Within r2SCAN meta-GGA, tetragonal Sc4Co3Al16 (P4/mmm, No. 123) is found to have a bulk modulus of 106 GPa.
L21 Cu2MnAl was studied in r²SCAN, quasi-harmonic to first order, where its mean linear thermal expansion at 300 K by r2SCAN equals 14.41 10⁻⁶/K, its mean linear thermal expansion from 300 to 1000 K by r2SCAN equals 15.3 10⁻⁶/K, its mean Grüneisen parameter at 300 K by r2SCAN equals 1.84 and its thermal pressure coefficient at 300 K by r2SCAN equals 5.49 MPa/K.
SrCuBi (P63/mmc) was studied in DFT (PBEsol), where its volume equals 26.7 Å³ per atom.
orthorhombic Cd3SeS2 (Fdd2, No. 43) was studied in perturbation theory (r²SCAN), where its electronic permittivity, as AMSET was given it equals 5.8.
Zn5Te4S (Imm2) was studied in r²SCAN+rVV10, where its volume equals 26.2 Å³ per atom.
1T-TiTe2 (P-3m1) was studied in Meep, on r²SCAN+D4, where its wire-grid extinction ratio at 365 nm equals 28.2 dB and its wire-grid transmittance at 365 nm equals 65 %.
Within r2SCAN meta-GGA, rhombohedral ScAl2CON (R-3m, No. 166) is found to have a lattice thermal conductivity in its best direction at 300 K by the Boltzmann equation in r2SCAN of 32.50 W/(m K).
Within r2SCAN meta-GGA, RbLiO (Pnma) is found to have a volume of 16.9 Å³ per atom. Measurements on it find a volume of 17.11 Å³/atom (diffraction).
orthorhombic SrO3 (Aea2, No. 41) was studied in r²SCANh, where its volume equals 14.2 Å³ per atom.
Within r2SCAN meta-GGA, NaCu3S3 (R-3) is found to have a shear modulus of 19 GPa and a Young's modulus of 49 GPa.
tetragonal HfVSi(001) surface (P4/nmm, No. 129) was studied in r2SCAN meta-GGA, where its work function equals 2.94 eV.
The (11-20) surface of Ca3UO6 (R-3) (another cut) was studied in r2SCAN meta-GGA, where its surface energy equals 1.10 J/m².
orthorhombic Ag2GeTe2Se (Imm2, No. 44) was studied in r²SCAN+rVV10, with independent particles, where its film's extinction coefficient k at 365 nm equals 1.21 and its film's refractive index n at 365 nm equals 2.96.
monoclinic Ga2AlAsSe3 (Cm, No. 8) was studied in r2SCAN meta-GGA, where its lattice thermal conductivity in its best direction at 300 K by the Boltzmann equation in r2SCAN equals 15.04 W/(m K) and its rise in the lattice thermal conductivity in r2SCAN at 300 K with one isotope of each element equals 4.3 %.
monoclinic PdAuTe4 (P2/m, No. 10) was studied in Meep, on r²SCAN, where its wire-grid extinction ratio at 193 nm equals 16.5 dB and its wire-grid transmittance at 193 nm equals 26 %.
Within r2SCAN meta-GGA, orthorhombic Ba2Ir5B4 (Fmmm, No. 69) is found to have a bulk modulus of 180 GPa.
orthorhombic TlBaVO4 (Pnma, No. 62) was studied in r2SCAN meta-GGA, where its formation energy equals -2.59 eV per atom.
Within HSE06 with spin-orbit coupling, γ-Ge3N4 (Fd-3m) is found to have an excess of the least direct gap over the band gap by HSE06 with spin-orbit coupling of 0.05 eV and a narrowing of HSE06's band gap by spin-orbit coupling of 0.02 eV.
NbTeSe (R3m) was studied in vdW-DF3-opt2, where its magnetic moment equals 0.00 μB per atom.
Within r2SCAN meta-GGA, trigonal Ti6N (P-31m, No. 162) is found to have a magnetic moment of 0.00 μB per atom.
cubic ZnCoFe4O8 (F-43m, No. 216) was studied in Boltzmann equation in r²SCAN+U, where its share of the lattice thermal conductivity that is tunnelling between modes at 300 K by the Boltzmann equation in r2SCAN+U equals 2.59 % and its mean width of the phonons, as a share of their frequency, at 300 K by the Boltzmann equation in r2SCAN+U equals 1.71 %.
Within G₀W₀@PBEsol, cubic NbW3 (Fm-3m, No. 225) (start: PBEsol) is found to have a lifetime of electrons at 2 eV by G0W0 from PBEsol of 21.6 fs, an inelastic mean free path of electrons at 2 eV by G0W0 from PBEsol of 15.3 nm, a lifetime of holes at 2 eV by G0W0 from PBEsol of 10.9 fs, an inelastic mean free path of holes at 2 eV by G0W0 from PBEsol of 4.8 nm and an inelastic mean free path of electrons at 5 eV by G0W0 from PBEsol of 1.9 nm.
Within Boltzmann equation in r²SCAN+rVV10, MgBe2Te3 (Cc) is found to have a share of the lattice thermal conductivity that is tunnelling between modes at 300 K by the Boltzmann equation in r2SCAN of 1.00 %, a ratio of the best direction's lattice thermal conductivity to the worst's at 300 K by the Boltzmann equation in r2SCAN of 1.09, a lattice thermal conductivity in its worst direction at 300 K by the Boltzmann equation in r2SCAN of 14.66 W/(m K), a mean width of the phonons, as a share of their frequency, at 300 K by the Boltzmann equation in r2SCAN of 0.50 % and a mean lattice thermal conductivity in r2SCAN with dispersion forces at 300 K of 15.46 W/(m K).
Within DFT (PBEsol), rhombohedral Y3Rh4Hg (R-3m, No. 166) is found to have a shear modulus of 45 GPa and a Young's modulus of 122 GPa.
Y3ScS6 (P21/m) was studied in HSE06 hybrid DFT, where its calculated least direct gap equals 1.81 eV.
Within G0W0 with spin-orbit coupling, trigonal Ti2SnO6 (P-31m, No. 162) is found to have a calculated band gap of 3.65 eV.
Within DD-r²SCANH with spin-orbit coupling, Nb2O2(Se2O5)(SeO3)2 (P1) is found to have an excess of the least direct gap over the band gap by DD-r2SCANH of 0.02 eV.
Within r2SCAN meta-GGA, orthorhombic YFe5B2 (Immm, No. 71) is found to have a bulk modulus of 169 GPa.
Within MPB, on r²SCAN with the gap of HSE06, CuZn2GaS4 (I-42m) is found to have a least pitch of two waveguides at 1310 nm of 1487 nm.
monoclinic Lu2Hf2O7 (lutetium hafnate) (C2/m, No. 12) was studied in r2SCAN meta-GGA, where its magnetic moment equals 0.00 μB per atom.
cubic Ga8SbAs7 (F-43m, No. 216) was studied in r2SCAN meta-GGA, where its lattice thermal conductivity along a at 300 K by the Boltzmann equation in r2SCAN equals 28.12 W/(m K), its lattice thermal conductivity along b at 300 K by the Boltzmann equation in r2SCAN equals 28.12 W/(m K), its lattice thermal conductivity along c at 300 K by the Boltzmann equation in r2SCAN equals 28.12 W/(m K), its free path beyond which half of the heat is carried at 300 K by the Boltzmann equation in r2SCAN equals 251.1 nm, its mean lattice thermal conductivity with one isotope of each element at 300 K by the Boltzmann equation in r2SCAN equals 28.76 W/(m K) and its share of the heat-carrying phonons' scattering that is by four-phonon collisions at 300 K by the Boltzmann equation in r2SCAN equals 9.0 %.
Within an optimally tuned hybrid (PBE-based), paralaurionite (lead chloride hydroxide) is found to have a tuned share of exact exchange at short range of 37.3 % and a spread of the Wannier function that it's tuned on of 2.01 Å².